DFT results

## ordered W0.5Mo0.5Se2, two-dimensional crystal
hybrid DFT (HSE06) results
remark: doubtful: the gap is so narrow that the bands may be crossed or inverted
calculated smallest valence-to-conduction band gap at the same k-point: 0.128 eV

## Ga2AlSb3 in P3m1
HSE06@PBE results
calculated band gap: 0.89 eV

## TaSiC2 in R3m
vdW-DF results
average DOS within approximately ±0.2 eV of the Fermi level: 0.389 states/eV per atom
avg. Fermi velocity vF: 3.662 10⁵ m/s

## caesium tetrabromozincate in Pnma, no. 62, +0.5% uniaxial strain along [010]
DFT (PBE) results
me*: 0.39 m_0

## H4MnO2Br2 in C2/m, +2% uniaxial strain along [010]
DFT (r2SCAN) results
remark: not the ground state
net magnetization: 0.56 μB/atom

## Na2NiAs2 in Cmcm
DFT (LDA) results
V/N: 19.0 Å^3/atom

## MoW2TiS8 in P3m1, no. 156, -3% uniaxial strain along [11-20]
GFN1-xTB (tight binding) results
V/N: 16.7 Å^3/atom

## PbLa3C in Pm-3m, no. 221
SCAN results
average DOS within approximately ±0.2 eV of the Fermi level: 0.476 states/eV per atom

## ordered Sn0.1Ge0.8Si0.1 in Cm, no. 8, -1.5% biaxial strain in the (001) plane
SevenNet-0 (machine-learned potential) results
strain energy: 2.074 meV/atom
direction-averaged in-plane stress σip (positive for tension): -0.921 GPa

## CdHg4Te5 in I-4m2
rev-vdW-DF2 results
V/N: 36.9 Å^3/atom

## Sn3SeTe2 in C2/m, no. 12, +1.6% uniaxial strain along [010]
DFT (r2SCAN) results
V/N: 30.8 Å^3/atom

## Ga3P2Sb in P3m1, no. 156
PBEsol+D3 results
calculated band gap: 0.00 eV
measured: Ga3P2Sb (alloy, F-43m): band gap 1.65 eV (film)

## Ti2PbSrO6 in P4/mmm, no. 123
DFT (r2SCAN) results
remark: doubtful
me*: 0.67 m_0

## Nb2Li16N8O in R-3, no. 148, -0.8% biaxial strain in the (0001) plane
DFT (PBE) results
strain energy: 0.717 meV/atom
direction-averaged in-plane stress σip (positive for tension): -1.246 GPa

## ZrV2HfSi4 in Pmm2, at 4 GPa
rev-vdW-DF2 results
average DOS within approximately ±0.2 eV of the Fermi level: 0.483 states/eV per atom

## ordered Ge0.1Si0.9 in R3m, no. 160
DFT (PBEsol) results
remark: without LO-TO splitting
highest Γ-point phonon frequency: 503 cm⁻¹